Calculated properties

Formula; Symmetry; System; observed; Theory; Theoretical bandgap energy [eV]
ordered Hf0.5Zr0.5O2; P21/m, No. 11; (010) slab, film 5.4 angstroms in thickness; -; GGA-PBEsol; 3.10
ZrO2; P42/nmc; (100) surface, 5.4 Å film; bulk ZrO2 (tetragonal, P42/nmc): band gap = 5.8 eV; HSE06@PBE; 4.38
chalcopyrite magnesium silicon arsenide; -; (110) slab, film 4.2 angstroms in thickness; bulk MgSiAs2 (I-42d): optical gap = 1.83 eV (at an unstated temperature); PBEsol+D3(BJ); 1.12
ordered Cd0.5Zn0.5Se; P3m1, No. 156; (11-20) slab, film 8.3 angstroms in thickness; bulk Cd0.5Zn0.5Se (alloy, F-43m): band gap = 2.1 eV (experimental value quoted from Adachi's 2009 compilation); HSE06@PBE; 2.66
SnSi2Ge3; P3m1; (11-20) surface, 6.2 Å film, hydrogen-capped; -; GGA-PBE; 1.36
zinc-blende ZnS; F-43m; (110) surface, 15.4 Å film; bulk ZnS (sphalerite, F-43m): band gap = 3.7 eV (0 K); HSE06@PBE; 3.48
Cu3Sn; -; (0001) film, about 9 Å thick, with Rh for the outermost Sn; -; PW91; 0.00
GeSi2N4; P21/m, No. 11; (010) slab, film 6.0 angstroms in thickness; -; HSE06@PBE; 2.80
B1 silver(I) bromide; -; (001) slab, film 14.6 angstroms in thickness; bulk AgBr (Fm-3m): band gap = 2.71 eV (indirect); PBE+D3(BJ); 0.77
Pt3SSe5; P31m; sheet, 3 layers; -; HSE; 0.32
Mo3SeS2Te3; -; two-dimensional crystal; -; rSCAN; 1.16
2H-gallium(II) sulfide; -; -; band gap = 2.5 eV; PBE+D3; 1.55